Computed values

AM05 gives Sr2Pd3Pt (space group R-3m, #166) a calculated energy gap of 0.0 eV.
PBE+D3 predicts that CaCdI4 (space group P2/m, #10) has a calculated smallest direct gap of 2.440 eV.
Experimentally, bulk TaP (I41md) has a band gap of 0 eV (metallic, no gap). LDA gives a (11-20)-oriented TaP surface (space group P-6m2, #187) (8.3 Å thick) a calculated energy gap of 0.0 eV.
r²SCAN gives a neutral vacant Sc site (site 2 of 2) in Sc4YN5 (space group C2/m, #12) (50-atom supercell, referenced to the pure elements) a formation energy of 9.9 eV.